{"compound": "CsCaSbCl6", "space_group": "P312, #149", "system": "+1% equibiaxial strain in (0001), other strain components zero", "method": "optB88-vdW", "theoretical minimum direct band gap [eV]": 3.449}
{"compound": "Mg2Hg6S5Se3", "space_group": "P3m1, #156", "system": "-2.4% isotropic strain within the (11-20) plane", "method": "DFT-HSE06", "theoretical minimum direct band gap [eV]": 0.349}
{"compound": "SiGe5O12", "space_group": "Cm, #8", "system": "P = 6 GPa", "method": "evGW0@r2SCAN", "theoretical minimum direct band gap [eV]": 7.192}
{"compound": "LiSeAsO", "space_group": "Cm, #8", "method": "DFT-r2SCAN", "theoretical minimum direct band gap [eV]": 1.087}
{"compound": "C4H20Cl6Ir2O6", "space_group": "P-1, #2", "system": "-3% strain applied along the [100] axis", "method": "r2SCAN+rVV10+SOC", "theoretical minimum direct band gap [eV]": 2.359}
{"compound": "Sc2Si4O11", "space_group": "P-1, #2", "system": "+0.8% strain applied along the [100] axis", "method": "HSE06+D3(BJ)", "theoretical minimum direct band gap [eV]": 6.013}
{"compound": "vanadium tin oxide V2SnO6", "space_group": "C2/c, #15", "system": "at the lattice parameters of Ta2SnO6", "method": "DFT-HSE06", "theoretical minimum direct band gap [eV]": 1.754}
{"compound": "indium gallium selenide In5GaSe6", "space_group": "Cm, #8", "system": "-1% isotropic strain within the (001) plane", "method": "N12-SX", "theoretical minimum direct band gap [eV]": 1.528}
{"compound": "In4Ga3P3As4", "space_group": "R3m, #160", "method": "DFT-HSE06", "theoretical minimum direct band gap [eV]": 0.754}
{"compound": "RbRhS2", "space_group": "R3m", "system": "on the lattice of CsRhS2", "method": "HSEsol+SOC", "theoretical minimum direct band gap [eV]": 2.341}
{"compound": "α-niobium dioxide", "measured": "shear modulus = 97.7 GPa (tetragonal, 298 K, Hill average from single-crystal constants, ultrasonic pulse), C11 = 433 GPa (low-temperature phase (distorted rutile), single crystal, low temperature), C12 = 93 GPa (low-temperature phase (distorted rutile), at low temperature), C13 = 171 GPa (low-temperature phase (distorted rutile), at low temperature)", "method": "HISS", "theoretical minimum direct band gap [eV]": 1.970, "Voigt–Reuss–Hill shear modulus [GPa]": 112.8, "isotropic Young's modulus in the Voigt–Reuss–Hill (VRH) scheme [GPa]": 296.1, "c11 [GPa]": 500.5, "c12 [GPa]": 91.30, "c13 [GPa]": 183.5}
{"compound": "Zn8S5Se2Te", "space_group": "P3m1, #156", "system": "-1.5% isotropic strain within the (0001) plane", "method": "AM05", "remark": "doubtful: the gap is so narrow that the bands may be crossed or inverted", "theoretical minimum direct band gap [eV]": 0.103}
{"compound": "copper zinc silicon selenide (Cu2ZnSiSe4)", "space_group": "Pmn21, #31", "system": "P = 2 GPa", "measured": "Cu2ZnSiSe4 (wurtz-stannite, Pmn21) at ambient pressure: smallest direct gap = 2.35 eV (300 K)", "method": "HSE12", "theoretical minimum direct band gap [eV]": 2.184, "optical transition energy (median) [eV]": 6.597}
{"compound": "wurtzite-derived Mg2SbN3", "space_group": "Cmc21, #36", "method": "DFT-PBEsol", "theoretical minimum direct band gap [eV]": 1.399}
{"compound": "MgHg3S2Se2", "space_group": "Fmm2", "method": "DFT-HSE06", "theoretical minimum direct band gap [eV]": 0.996}
{"compound": "Bi3S3O2", "space_group": "I4/mmm", "method": "HSE06+D3(BJ)", "theoretical minimum direct band gap [eV]": 0.849}
{"compound": "La2SnN2Se2", "space_group": "I4/mmm, #139", "method": "DFT-HSE06", "theoretical minimum direct band gap [eV]": 1.249}
{"compound": "Rb5AgO2S", "space_group": "P4/mmm, #123", "method": "DD-r2SCANH", "theoretical minimum direct band gap [eV]": 3.852}
{"compound": "YAlCO", "space_group": "R-3m, #166", "method": "DFT-HSE06", "theoretical minimum direct band gap [eV]": 1.979}
{"compound": "C10H8N2S2", "space_group": "P21/c, #14", "system": "P = 1 GPa", "method": "GW (G0W0@r2SCAN)", "theoretical minimum direct band gap [eV]": 4.944}
{"compound": "krypton (Kr)", "space_group": "P63/mmc, #194", "system": "P = 8 GPa", "measured": "Kr (solid, Fm-3m) at ambient pressure: band gap = 11.6 eV (single crystal)", "method": "HSE06+D3", "theoretical minimum direct band gap [eV]": 9.307, "enthalpy referenced to the face-centred cubic phase [meV/atom]": -0.13}
{"compound": "lanthanum chloride (LaCl3)", "space_group": "P63/mmc, #194", "measured": "LaCl3 (P63/m): optical gap = 6.53 eV (10 K, luminescence excitation spectrum)", "method": "PBEsol+D3(BJ)", "theoretical minimum direct band gap [eV]": 3.250}
{"compound": "La3Cu3Bi4 intermetallic", "space_group": "I-43d, #220", "system": "+2% strain applied along the [110] axis", "method": "DFT-PBEsol", "theoretical minimum direct band gap [eV]": 0.324}
{"compound": "PbAs4Se7", "space_group": "P-3m1, #164", "method": "MS2", "theoretical minimum direct band gap [eV]": 0.489}